DFT results

Formula & Symmetry & Case & Method & Remark & Result & experimental value \\
\hline
Al4P2AsSb & Cm & - & SCAN & - & hole mass (harmonic mean over directions) 0.266 m_e & - \\
GaB7N8 & Imm2 & at 0.5 GPa & GFN1-xTB (tight binding) & - & volume 10 Å³ per atom & - \\
Ge2HfN4 & Pm & +4.5% biaxial strain in the (010) plane, other dimensions held & HSE06@PBE & - & calculated smallest direct gap 2.197 eV & - \\
Li2La2Ti3O10 & I4/mmm & +1.5% biaxial strain in the (110) plane & PET-OMat-S+D3(BJ) (machine-learned potential) & - & energy relative to the unstrained cell 3.454 meV/atom; mean in-plane stress, positive in tension 3.183 GPa & - \\
YAl$_2$Si$_2$ & P$\bar{3}$m1 & -1.2% [1$\bar{1}$00] uniaxial strain & LAK & - & density of states within about 0.2 eV of the Fermi level 0.306 states/eV per atom & - \\
cubic PbTiO$_3$ & Pm$\bar{3}$m & in the unit cell of BaTiO$_3$ & PET-OMat-S (machine-learned potential) & - & longitudinal speed of sound in a polycrystal 5.621 km/s; transverse speed of sound in a polycrystal 3.180 km/s; elastic Debye temperature 446.4 K & unstrained PbTiO3 (P4mm): Debye temperature 337 K (polycrystal, calorimetric, specific heat) \\
Al$_6$As$_5$Sb & Cm & - & PET-OMat-S (machine-learned potential) & - & formation energy -0.4 eV per atom & - \\
VWC$_2$ & R$\bar{3}$m & in the unit cell of TaWC$_2$ & vdW-DF-C09 & - & density of states within about 0.2 eV of the Fermi level 0.609 states/eV per atom; mean Fermi velocity 5.003 10⁵ m/s & - \\
HfZr2GeO8 & Pmm2 & - & PBEsol & - & density 7.197 g/cm³; mean distance to the nearest neighbour 2.008 Å; lattice constant a 3.508 Å; lattice constant b 3.519 Å; lattice constant c 10.50 Å; mean distance from the Ge site to its 4 nearest neighbours 1.967 Å & - \\
CoCuAl$_3$ & I4mm & - & PBE & - & volume 13 Å³ per atom & - \\
K$_2$Na$_3$Ag$_3$Se$_4$ & Cm & - & HSE06@PBE & - & calculated smallest direct gap 1.798 eV & - \\
polar orthorhombic HfO$_2$ & Pca2$_1$ & - & r2SCAN & - & volume 11 Å³ per atom & HfO2 (P21/c): volume 11.53 Å³/atom (diffraction) \\
ZrNiAl & P$\bar{6}$2m & - & r2SCAN & - & density of states within about 0.2 eV of the Fermi level 0.458 states/eV per atom & - \\
Mn2As & P4/nmm & -1.2% uniaxial strain along [110] & PBEsol & - & density of states within about 0.2 eV of the Fermi level 0.634 states/eV per atom; spin polarisation near the Fermi level -29.86 %; largest spin moment on one atom 2.863 μB; energy relative to the unstrained cell 1.598 meV/atom; uniaxial stress, positive in tension -2.772 GPa & unstrained Mn2As (P4/nmm): ordered moment 3.7 μB (for Mn, site I, neutron diffraction) \\
Ca$_3$Au$_8$ & Im$\bar{3}$m & - & r2SCAN & - & formation energy -0.5 eV per atom & - \\
HfTa$_3$O$_8$ & Immm & - & BLYP & - & calculated band gap 0.0 eV & - \\
InGaSe2 & P4/ncc & - & rev-vdW-DF2 & - & volume 26 Å³ per atom & - \\
HfMoTe$_4$ & P$\bar{6}$m2 & - & PBEsol & doubtful: it includes the strain energy of another functional's geometry & formation energy -0.4 eV per atom & - \\
β-Mn$_2$V$_2$O$_7$ & - & +2.4% [010] uniaxial strain & SCAN & - & magnetic moment 0.9 μB per atom & - \\
HfSnSeS$_3$ & - & 2D sheet, uniaxial ε = -1% along the shortest lattice translation & PBEsol & - & transverse strain in the plane 0.246 % & - \\
ordered Hf$_{0.5}$Zr$_{0.5}$S$_{1.5}$Se$_{0.5}$ & P3m1 & +1.2% biaxial strain parallel to (0001) & MACE-MPA-0+D3(BJ) (machine-learned potential) & - & volume 23 Å³ per atom & - \\
Mn$_3$SnN & R$\bar{3}$m & - & PBE & - & density of states within about 0.4 eV of the Fermi level 0.686 states/eV per atom; largest spin moment on one atom 2.306 μB & Mn3SnN (T1 tetragonal (c/a > 1)): ordered moment 3.5 μB (for Mn, Mn(III) site, approximate, preliminary data, neutron diffraction) \\
ScInAl$_4$N$_6$ & Cm & - & PW91 & doubtful & hole mass (harmonic mean over directions) 1.219 m_e & - \\
ordered Ni$_2$Ge$_{0.5}$Si$_{0.5}$ & P$\bar{6}$m2 & - & r2SCAN & - & density of states within about 0.2 eV of the Fermi level 0.540 states/eV per atom & - \\
LiOH & P4/nmm & +1% biaxial strain parallel to (001) & PBE+D3(BJ) & - & hole mass (harmonic mean over directions) 1.801 m_e; energy relative to the unstrained cell 0.247 meV/atom; mean in-plane stress, positive in tension 0.758 GPa & - \\
Nb$_2$O$_5$ & Pbam & +1.5% biaxial strain parallel to (010) & r2SCAN & - & calculated band gap 2.8 eV & unstrained Nb2O5 (amorphous): band gap 3.4 eV \\
In$_3$Sr & P6$_3$/mmc & - & PET-MAD-S 1.6 (machine-learned potential) & - & volume 29 Å³ per atom & - \\
LN-type ZnSnO$_3$ & - & - & PBE+D3 & doubtful: it includes the strain energy of another functional's geometry & energy relative to the P2/c structure -139.9 meV/atom & - \\
rock-salt TiN & Fm-3m & - & PBEsol & - & bulk modulus 302 GPa & bulk modulus 282 GPa (powder, radial X-ray diffraction in a diamond-anvil cell at 54.7 degrees) \\
Cs$_2$AuMnCl$_6$ & P$\bar{3}$m1 & at 8 GPa & RPBE & - & calculated band gap 0.0 eV & - \\
VMn$_4$Si$_2$ & P4$_2$nm & - & PBE & - & lattice constant a 6.543 Å; lattice constant c 3.926 Å & - \\
InGa$_2$As$_3$ & C222$_1$ & - & MACE-MPA-0+D3(BJ) (machine-learned potential) & - & volume 25 Å³ per atom & - \\